{"formula": "AlO4Ta", "sg": "No. 12", "case": "-2.25% uniaxial strain along [010]", "xc": "DFT (r2SCAN)", "volume [A^3/atom]": 11.7, "experiment": "unstrained AlO4Ta (C2/m): volume = 11.73 Å³/atom (diffraction)"}
{"formula": "MgZnO2", "sg": "P4/mmm", "case": "+2% uniaxial strain along [100], other dimensions held", "xc": "PET-OMAD-S (machine-learned potential)", "total energy per atom referenced to zero strain [meV atom⁻¹]": 3.632, "σ_uniaxial (tensile > 0) [GPa]": 5.765}
{"formula": "GeO4Zr", "sg": "No. 31", "xc": "RPBE", "calculated E_g^dir [eV]": 1.814}
{"formula": "C2SiV", "sg": "No. 156", "xc": "DFT-PBEsol", "density [g/cm^3]": 3.940, "mean distance to the closest neighbouring atom [Å]": 1.901, "lattice parameter a [Å]": 3.111, "unit cell dimension c [Å]": 15.54, "average nearest-neighbor distance at the 4-coordinate V site [Å]": 1.942}
{"formula": "GaO6Sc3", "sg": "No. 146", "case": "-1.5% biaxial strain in the (11-20) plane", "xc": "PBEsol0", "calculated band-gap energy [eV]": 6.83}
{"formula": "Ga2NNi2", "sg": "No. 123", "xc": "SevenNet-0 (machine-learned potential)", "volume [A^3/atom]": 11.6}
{"formula": "CGeMn3", "sg": "No. 221", "xc": "LDA (VWN)", "density of states within about 0.2 eV of the Fermi energy [states/eV per atom]": 0.695, "spin polarisation in the vicinity of the Fermi level [%]": -37.09, "max. atomic spin moment m_s [μ_B]": 0.936}
{"formula": "MoNbO8Ti2", "sg": "No. 12", "case": "at 8 GPa", "xc": "r2SCAN+rVV10", "net magnetic moment μ [Bohr magnetons per atom]": 0.25}
{"formula": "GdIn2Ir4Si4", "sg": "No. 121", "xc": "PBE+U", "lattice parameter a [Å]": 6.942, "unit cell dimension c [Å]": 8.329}
{"formula": "BaSrZrPbO6", "sg": "F-43m", "xc": "MACE-MPA-0 (machine-learned potential)", "volume [A^3/atom]": 15.6}
{"formula": "ordered MnSe0.5Te0.5", "sg": "No. 160", "case": "spins alternating (10-10) planes", "xc": "HSEsol", "max. atomic spin moment m_s [μ_B]": 4.264}
{"formula": "alpha-Zn3P2", "sg": "P42/nmc", "case": "-2% biaxial strain in the (100) plane", "xc": "PET-OMAD-S+D3(BJ) (machine-learned potential)", "total energy per atom referenced to zero strain [meV atom⁻¹]": 6.646, "avg. in-plane stress (+ = tension) [GPa]": -3.130}
{"formula": "rock-salt NaBr", "sg": "Fm-3m", "xc": "DFT-PBE", "calculated band-gap energy [eV]": 4.22, "experiment": "band gap = 7.5 eV (NaCl structure)"}
{"formula": "MnTe", "sg": "No. 63", "case": "+2.4% uniaxial strain along [010]", "xc": "DFT-PBE", "net magnetic moment μ [Bohr magnetons per atom]": 0.00}
{"formula": "TiWO5", "sg": "Amm2", "case": "-1.2% biaxial strain in the (001) plane", "xc": "RPBE", "density of states within about 0.2 eV of the Fermi energy [states/eV per atom]": 0.081}
{"formula": "ErS", "sg": "F-43m", "xc": "DFT-PBE", "net magnetic moment μ [Bohr magnetons per atom]": 1.18}
{"formula": "PbFCl-type OSZr", "xc": "DFT-PBE", "calculated band-gap energy [eV]": 0.79}
{"formula": "CLi2Mg2O", "sg": "No. 160", "xc": "DFT-PBEsol", "remark": "without LO-TO splitting", "highest optical phonon frequency at Γ [cm⁻¹]": 616}
{"formula": "CsOs2S6", "sg": "No. 227", "xc": "PET-OMat-S (machine-learned potential)", "remark": "without LO-TO splitting", "highest optical phonon frequency at Γ [cm⁻¹]": 424}
{"formula": "ordered Mg0.5Cd0.5Te", "sg": "No. 122", "case": "+3% uniaxial strain along [001], other dimensions held", "xc": "DFT-PBEsol", "total energy per atom referenced to zero strain [meV atom⁻¹]": 4.579, "σ_uniaxial (tensile > 0) [GPa]": 1.435}
{"formula": "Fe3Cu5", "sg": "Pmm2", "xc": "DFT-PBE", "net magnetic moment μ [Bohr magnetons per atom]": 0.99}
{"formula": "LuLaTe6", "case": "sheet", "xc": "vdW-DF-C09", "vacuum work function [eV]": 5.19}
{"formula": "MoNbS8V2", "sg": "No. 47", "xc": "DFT-PBE", "density of states within about 0.4 eV of the Fermi energy [states/eV per atom]": 0.713, "spin polarisation in the vicinity of the Fermi level [%]": 12.99}
{"formula": "O6PtSr2W", "sg": "No. 87", "xc": "MACE-MPA-0 (machine-learned potential)", "remark": "without LO-TO splitting", "highest optical phonon frequency at Γ [cm⁻¹]": 767}